compound; symmetry; case; experimental value; method; result
LiHfPtIn; F-43m; -; -; DFT (r2SCAN); "a-axis length 6.462 Å; crystallographic density D_x 12.19 g/cm³; average nearest-neighbour interatomic distance 2.798 Å"
CeCuGe; P6_3/mmc; biaxially strained by +0.8% in the (0001) plane; unstrained CeCuGe (P63/mmc): a = 4.302, c = 7.919 Å (diffraction); DFT (PBEsol); "a-axis length 4.234 Å; lattice parameter c 7.606 Å; crystallographic density D_x 7.772 g/cm³; average nearest-neighbour interatomic distance 2.662 Å; shortest Ce–X distance (X in the first shell) 3.097 Å; maximum first-shell bond length around cerium 3.097 Å"
Hf5Ga2C3; R-3m; at 8 GPa; -; DFT (r2SCAN); "a-axis length 3.241 Å; lattice parameter c 48.82 Å; crystallographic density D_x 11.98 g/cm³; average nearest-neighbour interatomic distance 2.362 Å; shortest C–X distance (X in the first shell) 2.208 Å; maximum first-shell bond length around carbon 2.321 Å"
TaVGe; P4/nmm; -; -; DFT (r2SCAN); "a-axis length 3.587 Å; lattice parameter c 7.068 Å; crystallographic density D_x 11.12 g/cm³; average nearest-neighbour interatomic distance 2.579 Å; average nearest-neighbor distance around Ta (CN = 5) 2.651 Å"
VSn; I4/mmm; -; -; DFT (PBEsol); "a-axis length 3.167 Å; lattice parameter c 14.85 Å; crystallographic density D_x 7.566 g/cm³; average nearest-neighbour interatomic distance 2.667 Å"
Ga4PSb3; P-4m2; -; -; DFT (r2SCAN); "a-axis length 4.220 Å; lattice parameter c 11.91 Å; crystallographic density D_x 5.287 g/cm³; average nearest-neighbour interatomic distance 2.563 Å"
MoPdNi2Ge2; P4mm; -1% uniaxial strain along [001]; -; DFT (r2SCAN); "a-axis length 3.622 Å; lattice parameter c 6.182 Å; crystallographic density D_x 9.519 g/cm³; average nearest-neighbour interatomic distance 2.415 Å; shortest Pd–X distance (X in the first shell) 2.464 Å; maximum first-shell bond length around palladium 3.186 Å"
NaLi2ScP2; P-3m1; -; -; hybrid DFT (HSE06); "a-axis length 7.019 Å; b-axis length 4.052 Å; lattice parameter c 7.051 Å; crystallographic density D_x 2.381 g/cm³; average nearest-neighbour interatomic distance 2.521 Å; average nearest-neighbor distance around Sc (CN = 6) 2.780 Å"